{"formula": "Zn₈Mg₁₅PbSe₁₆S₈", "sg": "P1", "xc": "r2SCANh", "volume [Å³ per atom]": 24.2}
{"formula": "Sn₈Be₇AgAs₁₆", "sg": "I4̄", "xc": "r2SCANh", "volume [Å³ per atom]": 22.6}
{"formula": "In₃₂PoSe₃₂S₁₅", "sg": "Imm2", "xc": "HSEsol", "volume [Å³ per atom]": 33.1}
{"formula": "Ga₉Sr₁₉N₉", "sg": "C2/m", "xc": "r2SCAN+rVV10", "volume [Å³ per atom]": 24.8}
{"formula": "AlZn₂Ti", "sg": "P4/mmm", "xc": "r2SCAN", "volume [Å³ per atom]": 14.8}
{"formula": "Sc₁₁Bi₁₂LuO₄₈", "sg": "C2", "xc": "r2SCANh", "volume [Å³ per atom]": 12.6}
{"formula": "AlCdSbTe", "sg": "Pmn2₁", "xc": "HSE06", "volume [Å³ per atom]": 32.0}
{"formula": "CdBiSe₂Br", "sg": "Pnma", "xc": "r2SCAN+rVV10", "volume [Å³ per atom]": 27.1, "measured": "volume 27.14 Å³/atom (293 K, diffraction)"}
{"formula": "V₂TeO₆", "sg": "P4₂/mnm", "xc": "HSE06", "volume [Å³ per atom]": 10.6}
{"formula": "LaTi7O16", "sg": "Immm", "xc": "r2SCANh", "volume [Å³ per atom]": 11.1}
{"formula": "PdEr₃Ge₃", "sg": "C2/m", "case": "without spin polarization", "xc": "r2SCAN", "volume [Å³ per atom]": 21.2}
{"formula": "ThCeN₂", "sg": "R3̄m", "xc": "r2SCAN", "volume [Å³ per atom]": 17.1}